Within r²SCAN, MgV2O6 [C2/m] (+0.8% equibiaxial strain in (001)) (remark: doubtful: this method may have relaxed the cell to another structure than the given one) is found to have a unit cell dimension a of 9.834 Å, a unit-cell edge length b of 3.471 Å, a c-axis lattice parameter of 6.973 Å, a crystal density of 3.135 g/cm^3, an average distance from each atom to its closest neighbor of 1.733 Å and a min. O–1NN distance of 1.627 Å. In experiments on MgV2O6 (monoclinic brannerite-type, C2/m), a = 9.296, b = 3.5, c = 6.741 Å (powder XRD, on the paper's own axes). PdAgZn2 [Fm-3m] was studied in r²SCAN, where its unit cell dimension a equals 6.168 Å, its crystal density equals 9.769 g/cm^3 and its average distance from each atom to its closest neighbor equals 2.671 Å.